PBEsol predicts that W3MnCo4P4 [Pm] (+1.6% biaxial strain in the (010) plane) has a lattice parameter along the a axis of 5.887 Å, a lattice parameter b of 3.546 Å, a unit-cell parameter c of 6.756 Å, a mass per unit volume of 11.38 g/cm3, an average nearest-neighbor distance ⟨dNN⟩ of 2.280 Å and a shortest Mn nearest-neighbour distance of 2.391 Å.
LDA predicts that dirubidium telluride [Fm3̄m] has a volume per atom of 47 Å³ per atom.
r2SCAN predicts that FeCoPt₂B₄ [Pm] has a mean density of states in a window of roughly ±0.2 eV centred on EF of 0.211 states/eV per atom.
r2SCAN predicts that CrMoN₂ [P3m1] has a mean density of states in a window of roughly ±0.2 eV centred on EF of 0.502 states/eV per atom.
MACE-MPA-0+D3(BJ) (machine-learned potential) predicts that As₂Si₃O₉ [P6₃/m] (remark: without LO-TO splitting) has a highest phonon wavenumber at q = 0 (without LO–TO splitting) of 1052 1/cm.
r2SCAN predicts that MoNi₄ [I4/m] (+1.5% biaxial strain in the (001) plane) has a calculated energy band gap of 0.0 eV. Experiment gives unstrained MoNi4 (I4/m) a band gap of 0 eV (metallic, no gap).
HSEsol predicts that a 2D form of SnGe₅O₃Se₃ (remark: doubtful) has an E_vac − E_CBM of 3.5 eV.
PBEsol predicts that Cd₃S₂Se [P3m1] has an average electron effective mass of 0.09 m_0.
PBEsol gives a sheet of GeTe (+1% biaxial strain in its plane) an ionization energy of 4.2 eV.
LDA gives β-nickel monoaluminide a volume per atom of 11 Å³ per atom. As measured, it has a volume of 11.96 Å³/atom (diffraction).
vdW-DF-C09 predicts that open-framework elemental silicon (Si24) (-3.6% uniaxial strain along [010], other dimensions held) (remark: doubtful: the gap is so narrow that the bands may be inverted) has an average electron effective mass of 0.32 m_0. In the lab, unstrained Si (phase not stated) shows an electron mass of 0.19 m_e (smallest effective mass).
PBE predicts that ordered GaP₀.₈₇₅Sb₀.₁₂₅ [Cm] (+4.5% uniaxial strain along [010]) has a calculated energy band gap of 0.3 eV.
r²SCAN+D3(BJ) gives ordered Mo₂Se₀.₇₅Te₀.₂₅ [P3m1] a mass per unit volume of 9.115 g/cm3, an average nearest-neighbor distance ⟨dNN⟩ of 2.562 Å, a lattice parameter along the a axis of 3.148 Å, a unit-cell parameter c of 24.03 Å and a mean distance between the molybdenum site and the 6 closest atoms of 2.677 Å.
AM05 predicts that D019 Fe₃Sn [P6₃/mmc] (no spin) (remark: doubtful: it includes the strain energy of another functional's geometry) has an energy difference E − E(FM start) of 374.1 meV per Fe atom.
LDA predicts that ordered Sn₀.₅Si₀.₅O₂ [Cmmm] (+2.25% shear strain between [001] and [010]) has a hole eff. mass (directional harmonic avg.) of 1.298 m_0, a strain-induced change in total energy of 1.295 meV/atom and a tangential stress of 1.917 GPa.
MACE-MPA-0 (machine-learned potential) gives MnWPAs [P3m1] (remark: not the ground state) a formation energy from the elements of -0.3 eV per atom.